## tetragonal Ni₅CuAl₄ [P4/mmm], (101) surface, slab thickness = 11.3 Å
PBEsol results
electron work function: 4.3 eV

## tetragonal YScCu [I4mm], neutral Y-on-Cu antisite defect, 27 atoms per supercell, pure elements as reference
PET-OMat-S (machine-learned potential) results
formation enthalpy: 1.5 eV

## Hf2PtNiSi2 [R3m]
LAK results
remark: doubtful
effective mass of electrons: 0.89 m_0

## rhombohedral Zn₃In₂Se₆ [R3], Pb incorporated on the In sublattice (site 2 of 2), on 1 of 6 sublattice sites
SevenNet-0 (machine-learned potential) results
substitutional energy: 0.9 eV

## monoclinic Li₃Al₂GaO₆ [Cm]
DD-RSH-CAM results
calculated Eg: 5.3 eV

## tetragonal SrMg₂PtGe [I4mm], (100) surface, slab thickness = 4.4 Å
PET-MAD-S 1.6 (machine-learned potential) results
surface formation energy: 0.9 J/m²

## tetragonal LaCePt₈In₂ [P4̄m2]
PBEsol results
calculated Eg: 0.0 eV

## scheelite-type yttrium orthovanadate [I4₁/a], Ta incorporated on the vanadium sublattice, on 1 of 4 sublattice sites
PBEsol results
calculated largest spacing between adjacent energy levels near the Fermi level: 2.834 eV
calculated energy of the lowest unoccupied state relative to the highest occupied state: 2.834 eV
experiment: YVO4 (I41/amd): optical gap 3.78 eV (at an unstated temperature, by optical absorption, on a single crystal)

## tetragonal V₂Mo [I4/mmm], (110) surface, slab thickness = 10.6 Å
PBEsol results
density of states N(E) averaged over approximately EF ± 0.2 eV: 1.058 states/eV per atom

## CeTi2O6 [P-31m], (10-11) surface, 13.0 Å film
HSE06 results
surface formation energy: 0.7 J/m²

## monoclinic Co₃NiGe₈ [C2], neutral vacant Co site (site 3 of 3), 36 atoms per supercell, pure elements as reference
r2SCAN+rVV10 results
formation enthalpy: 1.2 eV

## triclinic Li₄Ga₄S₄Te₃Se [P1]
r2SCAN+SOC results
remark: doubtful: it includes the strain energy of another functional's geometry
formation energy from the elements: -1.0 eV per atom

## tetragonal Pt₃Zn₂ [P4/mmm], (110) surface, slab thickness = 6.0 Å
HSE06 results
calculated Eg: 0.0 eV

## tetragonal strontium hafnate [I4/mcm], Ru incorporated on the Hf sublattice, on 1 of 6 sublattice sites
AK13 results
calculated energy of the lowest unoccupied state relative to the highest occupied state: 0.000 eV

## trigonal CoCuIn₃ [P3m1], (112̄0) surface, slab thickness = 6.6 Å
HSE06 results
electron work function: 4.4 eV

## tetragonal AgCu₃ [P4/mmm], Zn incorporated on the Ag sublattice, Zn doping level: 12.5%
rev-vdW-DF2 results
density of states N(E) averaged over approximately EF ± 0.4 eV: 0.274 states/eV per atom